How well do first-principles methods describe Th(C2O4)2·2H2O (C2/c)?

Volume. Calculations give 10.87 Å³/atom with r2SCAN+rVV10. Experiment gives 11.32 Å³/atom (296 K, diffraction).